First-principles data

| Compound | Space group | System | Theory | Remark | Result | measured |
|---|---|---|---|---|---|---|
| Al4S4TeSe | Cm | - | HLE17 | doubtful | harmonic mean of the directional hole effective masses 0.472 m₀ | - |
| Bi2 Mo1 O6 | I-42m | - | r²SCAN | - | cell volume per atom 15.6 Å3/atom | Bi2 Mo1 O6 (Pca21): volume = 13.62 Å³/atom (diffraction) |
| Be1 S2 Zn1 | I-42d | - | PET-OMAD-S (machine-learned potential) | - | elastic stiffness c44 60.81 GPa; polycrystalline Poisson's ratio ν (Hill average) 0.265; aggregate compressional wave velocity VP 6.468 km/s; aggregate shear-wave velocity VS 3.659 km/s; Debye temperature derived from elastic moduli 476.1 K | - |
| Ca1 O5 Zn4 | C2/m | - | HSE06 | - | mean bond length between the Ca site and its 6 nearest neighbours 2.291 Å | - |
| Cu1 Se6 Y3 | P-1 | - | r2SCAN+D3(BJ)-ATM | - | formation energy from the elements -1.59 eV atom⁻¹ | - |
| Ce1 Ga6 Ir2 La1 | Amm2 | biaxially strained by +1% in the (001) plane | r²SCAN | - | lattice parameter along the a axis 6.131 Å; unit-cell parameter b 6.134 Å; c 10.43 Å; D_calc 9.162 g/cm^3; average nearest-neighbour interatomic distance 2.597 Å; minimum first-shell distance around La 3.218 Å | - |
| Ir1 Mn1 Nb1 Ru1 | F-43m | biaxially strained by +0.5% in the (111) plane | HSE12s | - | total magnetic moment per atom 1.24 μ_B/atom | - |
| WRuIr2 | Ama2 | - | PBEsol | - | VRH shear modulus G 229.4 GPa; modulus of elasticity (Hill average) 571.9 GPa; polycrystalline Poisson's ratio ν (Hill average) 0.246; aggregate compressional wave velocity VP 5.886 km/s; aggregate shear-wave velocity VS 3.414 km/s; Debye temperature derived from elastic moduli 466.7 K | - |
| ordered Cd0.5Hg0.5S0.5Te0.5 | Pmm2 | - | HSE06 | - | frequency of the lowest Γ-point optical mode (negative values denote imaginary frequencies) 24.62 1/cm | - |
| Au2AlBSe4 | I-4 | - | PET-OMAD-S (machine-learned potential) | - | formation energy from the elements -0.18 eV atom⁻¹ | - |
| Al2 As4 In4 N1 Sb1 | Pm | [100] axis strained uniaxially by +1% | r²SCAN | - | lattice parameter along the a axis 7.266 Å; unit-cell parameter b 4.085 Å; c 10.16 Å; D_calc 5.223 g/cm^3; average nearest-neighbour interatomic distance 2.428 Å; minimum first-shell distance around N 2.180 Å | - |
| ordered Cd0.2Zn0.8Se0.2Te0.8 | R3m | - | r²SCAN | doubtful | c-axis component of the lattice thermal conductivity tensor at room temperature 3.560 W/(m·K) | - |
| Se2 Te1 | C2 | - | r2SCAN+D3(BJ) | without LO-TO splitting | ω_max(Γ) 199 1/cm | - |
| Ag1 Sr1 | Pm-3m | - | r²SCAN | - | e-ph coupling constant 0.401; electronic mean free path at room temperature 8.662 nm | - |
| Bi2 Mg1 | I4122 | - | PET-OMAD-S (machine-learned potential) | - | cell volume per atom 32.4 Å3/atom | - |
| Th3P4-type Zr3N4 | - | - | PET-OMat-S (machine-learned potential) | - | frequency of the lowest Γ-point optical mode (negative values denote imaginary frequencies) 120.7 1/cm | - |
| Cd1 In1 Rh2 | Fm-3m | - | WC | - | mean density of states in a window of roughly ±0.4 eV centred on EF 0.410 states/eV per atom | - |
| Ni5Sn | C2/m | - | r²SCAN | - | cell volume per atom 11.8 Å3/atom | - |
| C3 Si5 | Amm2 | - | HSE06 | - | theoretical bandgap 0.00 eV | - |
| Br1 Ca3 Cl5 | Amm2 | - | LDA | - | one-third of the trace of the high-frequency dielectric tensor 3.499; long-wavelength index of refraction (isotropic average) 1.871 | - |
| Ge1 O6 Se1 Sr1 | P312 | same cell size and shape as SrGeTeO6 | G0W0+BSE | - | electron–hole binding energy of the lowest direct excitonic state 1.357 eV; index of refraction at 589 nm (excitons included) 1.886 | - |
| ordered Ga0.75Al0.25N | P-43m | [001] axis strained uniaxially by +1.6% | MN15-L | - | theoretical bandgap 2.83 eV | Ga0.75Al0.25N (alloy): optical gap = 4.2 eV (film, nanostructure, 10 K, approximate absorption edge, waveguide layer in GaN quantum dot heterostructure, photoluminescence excitation) |
| Al1 N1 | F-43m | [111] axis strained uniaxially by +0.75% | r²SCAN | without LO-TO splitting | ω_max(Γ) 665 1/cm | Al1 N1 (F-43m): highest zone-centre phonon = 646 cm⁻¹ (film, infrared spectroscopic ellipsometry) |
| Be1 S5 Zn4 | I-4m2 | +2.4% biaxial strain parallel to (001), zero out-of-plane strain | PBEsol | - | strain energy Es 11.07 meV/atom; ⟨σ∥⟩ (tension positive) 3.875 GPa | - |